{"compound": "ZrInSn", "space_group": "I41/amd, no. 141", "method": "the RPA on the bulk modulus (on r²SCAN's orbitals)", "bulk modulus by the RPA [GPa]": 92}
{"compound": "TlUO3", "space_group": "Pm-3m", "method": "DFT (r2SCAN)", "formation energy [eV per atom]": -2.77}
{"compound": "Li3Au2In3 (11-20)", "space_group": "R3m, no. 160", "method": "r²SCAN+rVV10", "surface energy [J/m²]": 0.81}
{"compound": "MnFe3Ga", "space_group": "P21/m, no. 11", "method": "DFT (r2SCAN)", "density [g/cm³]": 7.69, "energy above competing phases [meV/atom]": 82, "cohesive energy [eV/atom]": 4.05, "states at Fermi level [per eV per atom]": 0.53}
{"compound": "BaSrSiO4", "space_group": "P21/m, no. 11", "method": "DFT (r2SCAN)", "shear modulus [GPa]": 23, "Young's modulus [GPa]": 61}
{"compound": "α-gallium sesquioxide", "space_group": "R-3c, no. 167", "method": "DFT (r2SCAN)", "shear modulus [GPa]": 103.6, "Young's modulus [GPa]": 271, "observed": "Ga2O3 (R-3c): Young's modulus = 283.4 GPa (film, (0001) face, nanoindentation); Ga2O3 (β, C2/m): shear modulus = 88 GPa (Voigt average from measured single-crystal stiffnesses)"}
{"compound": "t-lanthanum orthovanadate", "method": "hybrid DFT (HSE06)", "calculated least direct gap [eV]": 4.60}
{"compound": "Si2Se (001)", "space_group": "Imma, no. 74", "method": "DFT (r2SCAN)", "ionization potential [eV]": 4.92}
{"compound": "PbVF6", "space_group": "P-1, no. 2", "method": "DFT (r2SCAN)", "remark": "the magnetic order is undecided", "net magnetic moment [μB per atom]": 0.12}
{"compound": "Zr5AgSn3 (10-11)", "space_group": "P63/mcm, no. 193", "method": "DFT (r2SCAN)", "work function [eV]": 3.73}
{"compound": "BaSi2O2N2", "space_group": "Pbcn, no. 60", "method": "r²SCAN+rVV10", "shear modulus [GPa]": 50, "Young's modulus [GPa]": 131}
{"compound": "Pt5SiSb", "space_group": "P4/mmm, no. 123", "method": "DFT (r2SCAN)", "volume [Å³ per atom]": 16.1}
{"compound": "Rb3Hg4Bi2 (100)", "space_group": "C2/m, no. 12", "method": "r²SCAN+rVV10", "surface energy [J/m²]": 0.41}
{"compound": "LaI4", "space_group": "P-1", "method": "hybrid DFT (HSE06)", "calculated least direct gap [eV]": 2.20}
{"compound": "LaMn2Si2", "space_group": "I4/mmm, no. 139", "method": "DFT-PBEsol", "remark": "the magnetic order is undecided", "largest atomic moment [μB]": 1.75, "magnetisation [T]": 0.00, "size of the spin polarisation at Fermi level [%]": 0.00, "lead of parallel spins over the best other order [meV per magnetic atom]": -3, "observed": "ordered moment = 2.4 μB (for Mn, roughly, the total moment in a canted structure, at 2 K, by neutron diffraction), saturation moment per atom = 0.616 μB (ThCr2Si2 type, powder, 4.2 K, at 20 kOe, Faraday method)"}
{"compound": "CaNd2Ta2N6", "space_group": "I4/mmm, no. 139", "method": "DFT (r2SCAN)", "formation energy [eV per atom]": -1.50}